Calculations on the (11-20) surface of NiF3 (R-3) (7.2 Å film) with HISS yield a largest spin moment on one atom of 0.969 μB.
With r2SCAN+D3(BJ), we obtain for monoclinic Ce6Ge3Br4Cl2 (C2/m) a largest spin moment on one atom of 0.934 μB and an energy of mixing from Ce2GeBr2 and Ce2GeCl2 in the P-3m1 structure of 1.804 meV/atom.
With r2SCAN+SOC, we obtain for a (100)-oriented tetragonal PuOF surface (P4/nmm) (t_film = 7.8 Å) a largest spin moment on one atom of 4.880 μB and a largest orbital moment on one atom, in size of 1.413 μB.
Calculations on a 2D form of monoclinic chromium palladium oxide CrPd2O6 (C2/m) (1-layer slab) with N12 yield a largest spin moment on one atom of 1.950 μB.
Calculations on rhombohedral Ba2La2CoTe2O12 (R-3) with r2SCAN+rVV10 yield a largest spin moment on one atom of 2.627 μB. When it is measured, the ordered moment is 0.63 μB (for Co, 1.6 K, powder neutron diffraction).
With PBEsol, we obtain for the (11-20) surface of BaVF6 (R-3m) (11.1 Å film) a largest spin moment on one atom of 0.949 μB.
With HSEsol, we obtain for cubic Ba2DySbS6 (Fm-3m) a largest spin moment on one atom of 4.901 μB.
Calculations on orthorhombic TmSeO3Cl (Pnma) with HISS yield a largest spin moment on one atom of 1.971 μB.
With r2SCAN, we obtain for hexagonal francium nickel bromide FrNiBr3 (P6_3/mmc) a largest spin moment on one atom of 1.551 μB.
Calculations on a (11-20)-oriented rhombohedral gadolinium copper oxide GdCuO2 surface (R-3m) (t_film = 7.2 Å) with r2SCAN yield a largest spin moment on one atom of 6.896 μB.
With vdW-DF2, we obtain for a (001)-oriented tetragonal chromium bromide CrBr2 surface (P4_2/mnm) (t_film = 7.5 Å) a largest spin moment on one atom of 3.815 μB.
With PBEsol, we obtain for a (110)-oriented orthorhombic rubidium cobalt nickel sulfide Rb2Co2NiS4 surface (Fmmm) (t_film = 7.3 Å) a largest spin moment on one atom of 1.341 μB.
With r2SCAN, we obtain for a (11-20) thin film of lithium chromium selenide LiCrSe2 (thickness ≈ 7 Å, indexed as {110} in the underlying cubic cell, Cu substituted for the outermost Li) a largest spin moment on one atom of 3.154 μB.
Calculations on a (100)-oriented tetragonal Sr2CuCrO3S surface (P4/nmm) (t_film = 3.9 Å) with PBEsol yield a largest spin moment on one atom of 2.312 μB.
With mBEEF, we obtain for triclinic cesium manganese tin telluride Cs2MnSnTe4 (P-1) a largest spin moment on one atom of 4.401 μB.
With MS-B86bl, we obtain for triclinic ZnCrPO5 (P-1) a largest spin moment on one atom of 2.783 μB.